| Crystal | Space group | Functional | Volume [Å³ per atom] | experimental value |
|---|---|---|---|---|
| NaGaB$_{2}$O$_{5}$ | Cc | DFT (r2SCAN) | 13.5 | - |
| BaCa$_{2}$Lu$_{2}$O$_{6}$ | Cmcm | DFT (r2SCAN) | 14.6 | - |
| HfN | P6$_{3}$/mmc | DFT (r2SCAN) | 11.6 | HfN (Fm-3m): volume = 11.53 Å³/atom (diffraction) |
| La$_{2}$SeS$_{2}$ | Pnma | DFT (r2SCAN) | 26.2 | - |